Simulation summary

PBEsol predicts that Pb3SnTe4 (space group C2/m) has a cell volume per atom of 32.9 Å³/atom.

PET-OMat-S (machine-learned potential) predicts that VAu6Ni (space group P4/mmm) has a cell volume per atom of 16.7 Å³/atom.

PET-OMat-S (machine-learned potential) gives CsIO3 (space group R3m) (-0.8% biaxial strain in the (0001) plane) a cell volume per atom of 21.7 Å³/atom. Measurements on unstrained CsIO3 (R3m) find a volume of 20.37 Å³/atom (296 K, diffraction).

r2SCAN predicts that Sc2NiIn8 (space group P4/mmm) has a cell volume per atom of 21.7 Å³/atom.

HSE06 predicts that LaTiNbO6 (space group P-31c) has a cell volume per atom of 13.4 Å³/atom.

OFR2 gives RuIrO4 (space group Cmmm) (+2% uniaxial strain parallel to [010]) a cell volume per atom of 10.7 Å³/atom.

PET-MAD-S 1.6 (machine-learned potential) predicts that Sr2InBi5 (space group I4/mmm) (starting from the I4/mmm structure) has a cell volume per atom of 31.7 Å³/atom.

HSE12 predicts that Cs2NiRhS4 (space group P2/c) (-3% uniaxial strain parallel to [010]) has a cell volume per atom of 21.9 Å³/atom.

SevenNet-l3i5 (machine-learned potential) predicts that Al9In3N2 (space group P-3m1) has a cell volume per atom of 17.6 Å³/atom.

LAK predicts that PtCu2 (space group P-3m1) has a cell volume per atom of 13.7 Å³/atom.

HSE06 predicts that La5Y3Sb8 (space group R-3m) ((0001) in-plane biaxial strain of +1.5%) has a cell volume per atom of 33.3 Å³/atom.

PBEsol gives Mg6Si2NF (space group Fm-3m) a cell volume per atom of 15.5 Å³/atom.

r2SCAN predicts that PbGe3Te4 (space group R-3m) has a cell volume per atom of 28.6 Å³/atom.

r2SCAN gives MgZn3S2Se2 (space group Fmm2) a cell volume per atom of 21.9 Å³/atom.

PET-OMat-S (machine-learned potential) gives Ir2Co3 (space group I4/mmm) a cell volume per atom of 12.5 Å³/atom.

PET-OMat-S (machine-learned potential) predicts that Ti2V2CN3 (space group Cmmm) has a cell volume per atom of 9.3 Å³/atom.